Simulation summary

Compound; Symmetry; System; experiment; Method; Remark; Result
CdInBr3; Pnma; Se-on-Br substitution (SeBr) (2-fold site), 1 in 24; -; r2SCAN; -; substitution energy 1.5 eV
U2AsN2(11-20) slab; P-3m1; 7.6 Å film; -; TM; -; "density of states within about 0.2 eV of the Fermi energy 1.077 states/eV per atom; spin polarisation in the vicinity of the Fermi level 85.92 %; largest local spin magnetic moment μ_spin 1.602 μ_B"
SrCaNCl; R3m; (11-20) surface, 11.2 Å film; -; revTPSS; -; VBM depth below vacuum 2.7 eV
Pd2ZrLaSb2; -; (11-20) thin film, about 9 Å thick (on the ordered crystal's own axes); -; PBEsol; -; "lattice constant a 7.288 angstrom; unit-cell edge length b 7.894 angstrom; mean NN distance 2.748 angstrom; height difference Δz between the highest and lowest atoms 7.290 angstrom"
AlGa4Zn3Ca2; P-4m2; neutral Ca interstitial (Ca_i), 30-atom cell; -; r2SCAN+SOC; -; density of states within about 0.4 eV of the Fermi energy 0.229 states/eV per atom
HgCd2SSe2(010) slab; Cmc2_1; 3.7 Å film; -; HSE06; -; VBM depth below vacuum 6.0 eV
boron monoselenide; P-3m1; isolated sheet, 1 layer; -; r2SCAN+D4; -; cleavage energy 0.2 J/m2
ordered Mg0.5Cd0.5S; Pmc2_1; -; -; PBEsol; -; calculated smallest valence-to-conduction band gap at the same k-point 2.132 eV
Al3Nb2Hf4C3; C2/c; In-on-Al substitution (InAl) (site 2 of 2), 1 in 6; -; r2SCAN+SOC; doubtful: it includes the strain energy of another functional's geometry; substitution energy 0.1 eV
Sc6RuBi2; P-62m; -; -; BEEF-vdW; -; density of states within about 0.4 eV of the Fermi energy 1.045 states/eV per atom
Pb6YSr; Fm-3m; Ga-on-Pb substitution (GaPb), 1 in 24; -; r2SCAN; -; substitution energy 0.3 eV
RhZrMg(001) slab; Pnma; 8.2 Å film; -; HSE06; -; density of states within about 0.2 eV of the Fermi energy 0.621 states/eV per atom
Fe3CoNi8; Cmmm; neutral Fe-on-Ni antisite (site 1 of 3), 24-atom cell; -; r2SCAN; -; "average outward displacement of the defect's nearest neighbors 0.012 angstrom; max. displacement of host atoms 0.024 angstrom"
Y3Si(010) slab; Pnma; 4.5 Å film; -; r2SCAN; -; E_vac − EF 2.9 eV
AlGa4N3P2; C2; -; -; PBEsol; -; B0 133 GPa
In2Rb2As2O; C2/m; -; -; r2SCAN; -; atomic volume 28 Å³ per atom
RhCu2Al3; P-3m1; (11-20) surface, 4.2 Å film; -; SOGGA; doubtful: it includes the strain energy of another functional's geometry; surface energy per unit area 1.7 J/m2
SnPtS3Se; C2/m; neutral S-on-Se antisite, 48-atom cell; -; r2SCAN; -; "calculated max. energy gap near EF 0.889 eV; calculated E_gap (HOMO-LUMO) 0.889 eV"
InNbO3; R-3; sheet, 4 layers; -; LDA; -; CBM depth below vacuum 3.6 eV
monazite-type bismuth phosphate; -; -; optical gap 3.8 eV (from a Tauc plot for an indirect gap, at an unstated temperature, by diffuse reflectance, on a powder); HSE06; -; "calculated max. energy gap near EF 5.366 eV; calculated E_gap (HOMO-LUMO) 5.366 eV"
Pd3RhAs8(0001) slab; R-3; 3.5 Å film; -; r2SCAN; -; density of states within about 0.2 eV of the Fermi energy 0.403 states/eV per atom
RuPrSi2(010) slab; P2_1/m; 4.1 Å film; -; PBEsol; -; magnetic moment 0.6 Bohr magnetons per atom
Ag4Al7; C2/m; (100) surface, 9.1 Å film; -; HSE12s; doubtful: it includes the strain energy of another functional's geometry; surface energy per unit area 0.9 J/m2
AlLiRb2H6; Fm-3m; Ba-on-Rb substitution (BaRb), 1 in 8; -; LDA; doubtful; "M_tot per cell 0.370 μ_B; largest local spin magnetic moment μ_spin 0.017 μ_B"